Computed values

[TASK] Pt2Zn4InSi in P-6m2, on the lattice of Pt2Zn4AlSi: calculated band gap = 0.00 eV
[WC] Ca2AgSbS4 in Imma, Imma ordering, 62% unlike pairs: density of states within about 0.4 eV of the Fermi level = 0.327 states/eV per atom
[PET-OMAD-S (machine-learned potential)] Pd2Si in P-62m, +1% biaxial strain in the (10-10) plane: volume = 14.0 Å³/atom [experiment: unstrained Pd2Si (P-62m): volume = 13.94 Å³/atom (diffraction)]
[DFT (LDA)] Ba3ZnAs2O in P4/mmm: electron effective mass = 0.20 m_e
[mBJ] AlO in Imm2 (remark: doubtful): electron effective mass = 0.82 m_e
[DFT-r2SCAN] ordered Sn0.5Ge1.5Pb3 in I-4m2, +3% equibiaxial strain in (001), other strain components zero: density of states within about 0.2 eV of the Fermi level = 0.233 states/eV per atom, energy relative to the unstrained cell = 14.35 meV/atom, mean in-plane stress, positive in tension = 2.132 GPa
[DFT-PBEsol] Hf8Ru3Au in P4/mmm: lowest optical phonon at the zone centre (negative if imaginary) = 35.25 cm⁻¹
[MS1] HfFeAs in P-62m, on the lattice of NbFeAs (remark: doubtful: it relaxed to a cell whose proportions differ from the given one's by over 8%): density of states within about 0.2 eV of the Fermi level = 0.800 states/eV per atom
[mBEEF] YNiAl4Sn2 in R-3m: calculated band gap = 0.00 eV
[DFT-HSE06] Na3BrI2 in Cm, Imm2 order: calculated band gap = 4.69 eV
[DFT-r2SCAN] Sc2In2N3F3 in C2 (remark: doubtful): hole mass (harmonic mean over directions) = 2.470 m_e
[DFT-HSE06] TaRh in Pmma: calculated band gap = 0.00 eV [experiment: TaRh (phase not stated): band gap = 0 eV (a metal, no gap)]
[DFT-PBEsol] SiC (silicon carbide) in P3m1, uniaxial strain ∥ [1-100]: +2%: electron effective mass = 0.35 m_e [experiment: unstrained SiC (6H, P63mc): electron mass = 0.61 m_e]
[DFT-PBEsol] KHSO3 in P-1, with the lattice vectors of KHSeO3: calculated band gap = 4.76 eV
[DFT-r2SCAN] PbNbNO2 in P4/mmm, at 12 GPa: lattice constant a = 3.955 Å, lattice constant c = 4.060 Å, density = 9.051 g/cm³, mean distance to the nearest neighbour = 2.152 Å, shortest distance from N to its first shell of neighbours = 2.030 Å, longest distance from N to its first shell of neighbours = 2.030 Å
[DFT-r2SCAN] CdTi2C in R-3m: density = 6.127 g/cm³, mean distance to the nearest neighbour = 2.347 Å, lattice constant a = 3.092 Å, lattice constant c = 21.62 Å, mean distance from the Cd site to its 12 nearest neighbours = 3.072 Å
[DFT-r2SCAN] rocksalt cadmium oxide, +1.6% equibiaxial strain in (001): volume = 13.4 Å³/atom [experiment: unstrained CdO (Fm-3m): volume = 12.95 Å³/atom (diffraction)]
[MS2] TiSe2 (titanium diselenide) in P4_2/mnm: density of states within about 0.2 eV of the Fermi level = 0.126 states/eV per atom
[DFT-r2SCAN] Mg3Al2Se6 in R3: volume = 26.4 Å³/atom
[DFT-HSE06] Cd2Mg6S5Te3 in P3m1, -0.5% equibiaxial strain in (0001): strain normal to the (0001) plane = 0.390 %
[HSE06+BSE] BaAgAlF6 in P312, at 6 GPa: binding energy of the lowest direct exciton = 2.259 eV, reflectance at 589 nm = 4.820 %, refractive index at 589 nm = 1.563
[DFT-PBEsol] NdY2O4Cl in P4/mmm: magnetic moment = 0.36 μB/atom
[TM] TiZnPb2 in P4/mmm: calculated band gap = 0.00 eV
[N12] SrPdCu4 in P-6m2, +1.5% equibiaxial strain in (0001), other strain components zero: energy relative to the unstrained cell = 3.734 meV/atom, mean in-plane stress, positive in tension = 2.675 GPa